{"formula": "Pd2GeSi", "sg": "Pmc21", "case": "+1.8% shear strain between [001] and [100]", "xc": "PBE+SOC", "near-Fermi-level density of states (DOS, window half-width ≈ 0.2 eV) [states/eV per atom]": 0.281}
{"formula": "AlGaS3", "sg": "C2/m", "xc": "vdW-DF-C09", "remark": "doubtful", "hole eff. mass (directional harmonic avg.) [m_0]": 0.475}
{"formula": "BaSrNiAsO6", "sg": "I-4m2", "xc": "rSCAN", "remark": "doubtful", "near-Fermi-level density of states (DOS, window half-width ≈ 0.4 eV) [states/eV per atom]": 0.255}
{"formula": "GeZr2O6", "sg": "C2", "xc": "MACE-MPA-0+D3(BJ) (machine-learned potential)", "cell volume per atom [A^3/atom]": 17.1}
{"formula": "SnCdO3", "sg": "C2/m", "case": "-3% biaxial strain parallel to (010), zero out-of-plane strain", "xc": "AM05", "theoretical E_gap [eV]": 0.37, "observed": "unstrained SnCdO3 (Pnma): band gap = 3.0 eV (powder)"}
{"formula": "TiZrHfN3", "sg": "P3m1", "xc": "SevenNet-l3i5 (machine-learned potential)", "E_form [eV per atom]": -1.73}
{"formula": "Ta2Se5", "sg": "Cmmm", "xc": "DFT (PBEsol)", "cell volume per atom [A^3/atom]": 27.5}
{"formula": "CdZn5O6", "sg": "Cm", "case": "+0.8% biaxial strain in the (100) plane", "xc": "PET-MAD-S 1.6 (machine-learned potential)", "cell volume per atom [A^3/atom]": 12.5}
{"formula": "MoWSi4", "sg": "Cmme", "case": "+2% biaxial strain parallel to (010), zero out-of-plane strain", "xc": "CHGNet 0.3.0 (machine-learned potential)", "E_strain [meV/atom]": 10.89, "direction-averaged in-plane stress σip (positive for tension) [GPa]": 5.291}
{"formula": "Cd2CaSb2", "sg": "P-3m1", "xc": "PBE+D3(BJ)", "E_form [eV per atom]": -0.44}
{"formula": "MnCaLi3As3", "sg": "R-3", "xc": "DFT (PBE)", "theoretical E_gap [eV]": 0.34}
{"formula": "AlGa2InO6", "sg": "R3", "case": "+1.5% uniaxial deformation along [0001], cell otherwise fixed", "xc": "DFT (PBEsol)", "mean nearest-neighbor separation [angstrom]": 1.942, "shortest O–X distance (X in the first shell) [angstrom]": 1.906, "maximum distance from O to its first-shell neighbors [angstrom]": 2.274}